Computed values

- WMo$_3$N$_4$ (space group P$\bar{3}$m1): SCAN (remark: doubtful: it includes the strain energy of another functional's geometry) formation energy -0.40 eV per atom
- AuIn$_3$ (space group P4$_2$/mnm): r²SCAN (remark: doubtful: it includes the strain energy of another functional's geometry) formation energy -0.04 eV per atom
- PtSiCSn (space group P3m1): MACE-MPA-0 (machine-learned potential) formation energy 0.05 eV per atom
- BST 50/50 (BaSrTi$_2$O$_6$) (space group P4mm): revTPSS (remark: doubtful: it includes the strain energy of another functional's geometry) formation energy -3.17 eV per atom
- WNbSe2Te2 (space group P3m1): MACE-MPA-0 (machine-learned potential) (remark: doubtful: it includes the strain energy of another functional's geometry) formation energy -0.47 eV per atom
- W$_6$Cr$_7$ (space group R$\bar{3}$m): MACE-MPA-0 (machine-learned potential) formation energy 0.05 eV per atom
- Mg$_3$S$_2$Te (space group P3m1): LDA formation energy -1.24 eV per atom
- WMoS$_4$ (space group P$\bar{6}$m2): PBE (remark: doubtful: it includes the strain energy of another functional's geometry) formation energy -0.88 eV per atom
- Au$_4$CuAl$_5$ (space group P$\bar{6}$m2): PBEsol formation energy -0.21 eV per atom
- CoNiGe$_4$ (space group R$\bar{3}$m): PBEsol formation energy -0.23 eV per atom
- InGa$_5$As$_5$Sb (space group P3m1): MACE-MPA-0 (machine-learned potential) formation energy -0.28 eV per atom
- LiSrLaHf$_3$O$_9$ (space group P3m1): PW91 (remark: doubtful: it includes the strain energy of another functional's geometry) formation energy -3.25 eV per atom
- cubic trisilicon tetranitride: LAK (remark: doubtful: it includes the strain energy of another functional's geometry) formation energy -1.04 eV per atom; vs measured: formation enthalpy -776 kJ/mol (powder, oxide melt drop solution calorimetry)
- hexagonal FeNiGe: PBEsol (remark: not the ground state) formation energy -0.21 eV per atom
- W$_4$Ti (space group R$\bar{3}$m): PET-OMAD-S (machine-learned potential) formation energy -0.09 eV per atom
- FeNbO4 (space group I-4m2): TPSS (remark: not the ground state; doubtful: it includes the strain energy of another functional's geometry) formation energy -1.89 eV per atom
- Hf$_2$ZrTiO$_8$ (space group I$\bar{4}$2m): PBEsol formation energy -3.48 eV per atom
- CdHg$_4$Se$_5$ (space group I$\bar{4}$m2): rev-vdW-DF2 formation energy -0.23 eV per atom
- Al$_4$PAs$_3$ (space group Amm2): PET-MAD-S 1.6 (machine-learned potential) formation energy -0.64 eV per atom
- Cr$_{11}$MnAs$_7$ (space group Pm): PBE formation energy -0.04 eV per atom
- Cd$_5$S$_4$Se (space group Cm): AM05 (remark: doubtful: it includes the strain energy of another functional's geometry) formation energy -0.61 eV per atom
- InLiO (space group C2/m): MACE-MPA-0 (machine-learned potential) formation energy -1.19 eV per atom
- Ba$_2$ZrPbO$_6$ (space group I4/m): SevenNet-l3i5 (machine-learned potential) formation energy -2.48 eV per atom
- FeNi$_5$O$_6$ (space group C2/m): PBEsol (remark: not the ground state; doubtful: it includes the strain energy of another functional's geometry) formation energy -0.72 eV per atom